With PBEsol, we obtain for BiTaLi₆O₈ (space group Fmm2) (-2% [010] uniaxial strain) a mean atomic volume of 9.6 A^3/atom. With SCAN+rVV10, we obtain for ordered InAu₂Sb₀.₅As₀.₅ (space group I4/mmm) a mean atomic volume of 21.2 A^3/atom. With r2SCAN+D4, we obtain for C₁₂H₁₂Se₄ (space group C2/m) (4.5 GPa) a mean atomic volume of 9.8 A^3/atom. Calculations on NiCrF₆ (space group R3̄) with r2SCAN yield a mean atomic volume of 11.4 A^3/atom. With HSE06, we obtain for Pb7Bi2 (space group P-31m) a mean atomic volume of 31.1 A^3/atom. With rSCAN, we obtain for NbTiN (space group P4/nmm) a mean atomic volume of 12.8 A^3/atom. With r2SCAN+D3(BJ), we obtain for vanadium diselenide (space group R3m) (0.5 GPa) a mean atomic volume of 20.0 A^3/atom. With PET-OMat-S (machine-learned potential), we obtain for NiW₄Ta₅ (space group P4/mmm) a mean atomic volume of 16.6 A^3/atom. With PET-OMat-S (machine-learned potential), we obtain for NiPt₄Co₂Fe (space group P2/m) a mean atomic volume of 13.3 A^3/atom. With r2SCAN+D3(BJ), we obtain for TeP₂O₆F₂ (space group P3̄) (biaxial ε_∥ = +1%, (0001) plane) a mean atomic volume of 14.2 A^3/atom. With r2SCAN+D3(BJ), we obtain for NS2 (space group Im-3) a mean atomic volume of 20.5 A^3/atom. Calculations on LiSc₂Mg₂ (space group I4/mmm) (biaxial ε_∥ = +2%, (100) plane) with PBEsol yield a mean atomic volume of 22.1 A^3/atom. Calculations on pentaniobium trisilicide (space group I4/mcm) (biaxial ε_∥ = -1.2%, (110) plane) with MACE-MPA-0 (machine-learned potential) yield a mean atomic volume of 15.9 A^3/atom. Experiment gives unstrained Nb5Si3 (I4/mcm) a volume of 16.03 Å³/atom (diffraction). Calculations on SnIn₂ (space group Fm3̄m) with LDA yield a mean atomic volume of 28.7 A^3/atom. Calculations on Ni₅Os₄ (space group I4/mmm) with PBEsol yield a mean atomic volume of 12.1 A^3/atom. With r2SCAN, we obtain for Tl₆YLu (space group P4/mmm) a mean atomic volume of 26.2 A^3/atom. With PET-OMat-S (machine-learned potential), we obtain for NiCo₄ (space group Immm) a mean atomic volume of 10.8 A^3/atom. With PET-MAD-S 1.6 (machine-learned potential), we obtain for Ga₃ZnIr₄ (space group P4/mmm) a mean atomic volume of 13.7 A^3/atom. With r2SCAN, we obtain for corundum-type vanadium sesquioxide (space group R3̄c) a mean atomic volume of 10.1 A^3/atom. As measured, it has a volume of 9.88 Å³/atom (diffraction). Calculations on HfNb₂Pb₃O₉ (space group P3̄m1) with MACE-MPA-0 (machine-learned potential) yield a mean atomic volume of 14.1 A^3/atom. With MACE-MPA-0 (machine-learned potential), we obtain for NiPt₂Fe (space group P4/mmm) (+1% [100] uniaxial strain) a mean atomic volume of 13.8 A^3/atom. Calculations on Sc4RuPd2Zn (space group R-3m) with MACE-MPA-0 (machine-learned potential) yield a mean atomic volume of 17.8 A^3/atom. Calculations on famatinite-type Cu₃SbSe₄ (-1% [001] uniaxial strain) with PET-OMat-S (machine-learned potential) yield a mean atomic volume of 23.2 A^3/atom. Experiment gives unstrained Cu3SbSe4 (I-42m) a volume of 22.59 Å³/atom (diffraction). With HSE06, we obtain for Gd2S3-type yttrium oxide (space group Pnma) (2.5 GPa) a mean atomic volume of 12.5 A^3/atom. When Y2O3 (Ia-3) at ambient pressure is measured, the volume is 14.81 Å³/atom (diffraction).